First-principles data

formula  symmetry  case  functional  remark  result  measured
corundum-type Ti2O3  -  -  SevenNet-0 (machine-learned potential)  -  volume per atom 10.6 Å3/atom  volume 10.53 Å³/atom (diffraction)
AlBNAs  R3m  -0.75% biaxial strain in the (10-10) plane  PET-OMat-S (machine-learned potential)  without LO-TO splitting  maximum zone-center phonon frequency (no LO-TO splitting) 837 cm⁻¹  -